formula & symmetry & theory & result & expt. \\
\hline
trigonal barium calcium tin chloride (BaCaSnCl$_6$) & #163 & r²SCAN+rVV10 & principal component of the electric field gradient at the barium site 1.68 ×10²¹ V/m²; (V$_{xx}$ − V$_{yy}$)/V$_{zz}$ at the Ba site 0.00; Ba NQCC (absolute value) 9.58 MHz; highest NQR transition frequency for Ba 4.79 MHz; principal component of the electric field gradient at the calcium site 0.25 ×10²¹ V/m²; (V$_{xx}$ − V$_{yy}$)/V$_{zz}$ at the Ca site 0.00 & - \\
triclinic strontium zirconium vanadium oxide (Sr$_2$ZrVO$_6$) & #2 & r²SCAN+U & effective mass of electrons along the crystallographic a axis 0.70 m₀; effective mass of electrons at an angle of 14° to [11$\bar{1}$] 8.0 m₀ & - \\
tetragonal thallium nickel selenide (TlNi$_2$Se$_2$) & #139 & r2SCAN & unscreened plasma frequency 2.64 eV; rms electron group velocity at E$_F$ 3.30 ×10⁵ m/s; bulk resistivity × electron mean free path 24.5 ×10⁻¹⁶ Ω m²; lowest free-carrier plasma energy 1.84 eV; maximum plasma energy ħω_p 2.96 eV; resistivity scaling figure of merit ρλ for the best axis 20.0 ×10⁻¹⁶ Ω m² & plasma energy 4.51 eV (single crystal, in the basal plane, 300 K, reflectance) \\
rhombohedral Na$_2$Pb(BO$_3$)$_2$ & #148 & r2SCAN & mean atoms-in-molecules (AIM) basin volume for Na 8.1 Å³; mean atoms-in-molecules (AIM) basin volume for Pb 13.6 Å³; mean atoms-in-molecules (AIM) basin volume for B 1.6 Å³; mean atoms-in-molecules (AIM) basin volume for O 15.3 Å³ & - \\
monoclinic BiSnBS$_4$ & #4 & r²SCAN+rVV10 & DOS effective mass m$_d$* of the conduction band 0.95 m₀; conduction-band effective DOS at 300 K 2.3e+19 cm⁻³; energy separation to the next conduction band 0.40 eV; hole effective mass m$_h$* 1.3 m₀; density-of-states mass m$_d$* for holes 2.2 m₀; effective DOS N$_v$ (T = 300 K) 8e+19 cm⁻³ & - \\
monoclinic zirconium nitride (Zr$_5$N$_6$) & #12 & r2SCAN & density of states at the Fermi level 0.25 per eV per atom & - \\
orthorhombic strontium copper vanadium oxide (SrCuV$_2$O$_7$) & #62 & r2SCAN & conduction-band effective mass 8.20 m₀ & - \\
monoclinic copper palladium oxide (CuPd$_2$O$_5$) & #15 & r2SCAN & conduction-band effective mass 1.50 m₀ & - \\
Sc2CrAl3 & P63/mmc & r2SCAN & Sc magnetic moment -0.09 μ_B; Cr magnetic moment 3.15 μ_B & - \\
monoclinic Ni$_3$Mn$_3$Te$_2$O$_{16}$ & #8 & r²SCAN+U & paramagnetic Curie–Weiss temperature 11 K & - \\
orthorhombic strontium magnesium manganese oxide (Sr$_3$MgMn$_2$O$_7$) & #25 & r²SCAN+U & shear modulus G 61.5 GPa; Young's modulus (Y) 158 GPa; ν 0.28; crystal density 4.97 g/cm³; bulk modulus under hydrostatic loading 121 GPa; universal elastic anisotropy (A$_U$) 0.98 & - \\
CaPdP2O7 & Imma & r2SCAN & bulk modulus K 80 GPa & - \\